Simulation summary

According to r2SCAN-L, LaHgHfP<sub>3</sub> [P2<sub>1</sub>/m] (remark: doubtful: it includes the strain energy of another functional's geometry) has an E<sub>f</sub> of -0.90 eV/atom.

According to LDA, Nb<sub>8</sub>Pd [I4/mmm] (remark: doubtful: it includes the strain energy of another functional's geometry) has an E<sub>f</sub> of -0.07 eV/atom.

In the lab, PtAl2 (Fm-3m) shows a formation enthalpy of -252 kJ/mol (quoted from the de Boer and Pretorius compilations). According to TM, fluorite-type platinum dialuminide has an E<sub>f</sub> of -0.72 eV/atom.

At the PET-OMAD-S (machine-learned potential) level, TaMoPt<sub>2</sub> [Cmmm] shows an E<sub>f</sub> of -0.50 eV/atom.

At the OFR2 level, Ta<sub>2</sub>Mn<sub>3</sub>Si [R-3m] shows an E<sub>f</sub> of -0.45 eV/atom.

According to PBEsol, In<sub>3</sub>P<sub>2</sub>As [C222] has an E<sub>f</sub> of -0.20 eV/atom.

At the vdW-DF3-opt2 level, W2SiGe3 [C2] (remark: doubtful: it includes the strain energy of another functional's geometry) shows an E<sub>f</sub> of 0.11 eV/atom.

At the optPBE-vdW level, Y<sub>4</sub>Sc [I4/m] shows an E<sub>f</sub> of 0.05 eV/atom.

At the MACE-MPA-0 (machine-learned potential) level, LuIr<sub>2</sub>Al<sub>3</sub> [P6/mmm] shows an E<sub>f</sub> of -0.81 eV/atom.

According to PET-MAD-S 1.6 (machine-learned potential), Mo<sub>2</sub>W<sub>5</sub> [R-3m] has an E<sub>f</sub> of 0.00 eV/atom.

At the PBEsol level, LiCd<sub>2</sub>GaSe<sub>4</sub> [I-4] shows an E<sub>f</sub> of -0.72 eV/atom.

At the PBEsol level, InAl<sub>2</sub>NP<sub>2</sub> [Imm2] shows an E<sub>f</sub> of -0.53 eV/atom.

According to TM, Ti4Pt4Sn3Si [P-43m] has an E<sub>f</sub> of -0.82 eV/atom.

According to SCAN, In2Ga3P3Se3 [Pmm2] (remark: doubtful: it includes the strain energy of another functional's geometry) has an E<sub>f</sub> of -0.51 eV/atom.

According to r²SCAN, TiFeB<sub>2</sub> [Amm2] has an E<sub>f</sub> of -0.62 eV/atom.

According to HSE06, ScTiP<sub>2</sub> [R-3m] has an E<sub>f</sub> of -1.45 eV/atom.

At the LDA level, Ca<sub>2</sub>Cu<sub>4</sub>SeS<sub>3</sub> [Cm] shows an E<sub>f</sub> of -1.03 eV/atom.

At the LDA level, La<sub>2</sub>RhSe [R-3m] shows an E<sub>f</sub> of -1.27 eV/atom.

At the revTPSS level, Y<sub>2</sub>HfO<sub>3</sub> [I4/mmm] shows an E<sub>f</sub> of -2.63 eV/atom.

At the SCAN level, IrPtCuAl [Pmmm] (remark: doubtful: it includes the strain energy of another functional's geometry) shows an E<sub>f</sub> of -0.63 eV/atom.

At the r2SCAN+SOC level, HfCu<sub>3</sub>S<sub>4</sub> [P-43m] shows an E<sub>f</sub> of -0.72 eV/atom.

At the PBEsol level, Na<sub>2</sub>TlSbSe<sub>4</sub> [I-42m] shows an E<sub>f</sub> of -0.52 eV/atom.

According to r2SCAN+SOC, Hf8Rh2AgAu [I4/mmm] has an E<sub>f</sub> of -0.47 eV/atom.

According to LDA, LiZrIn6 [P4/mmm] has an E<sub>f</sub> of -0.24 eV/atom.

At the PET-MAD-S 1.6 (machine-learned potential) level, Mo<sub>6</sub>GeSi [Pm-3] shows an E<sub>f</sub> of -0.23 eV/atom.

According to MACE-MPA-0+D3(BJ) (machine-learned potential), SrCa<sub>2</sub>Te<sub>3</sub> [P-3m1] has an E<sub>f</sub> of -1.72 eV/atom.

According to PET-OMat-S (machine-learned potential), Ti4SiCN2 [Pmm2] has an E<sub>f</sub> of -0.81 eV/atom.

At the TM level, ReSTe [F-43m] shows an E<sub>f</sub> of -0.43 eV/atom.

According to PBEsol, AgRhSe<sub>2</sub> [R-3m] has an E<sub>f</sub> of -0.18 eV/atom.

At the r2SCAN-L level, Sc<sub>2</sub>CS [R-3m] shows an E<sub>f</sub> of -1.54 eV/atom.

At the HSE06 level, AgAuIn2S4 [I-4] shows an E<sub>f</sub> of -0.47 eV/atom.

At the r²SCAN level, Sb<sub>4</sub>BNAs<sub>4</sub> [I-4] shows an E<sub>f</sub> of 0.27 eV/atom.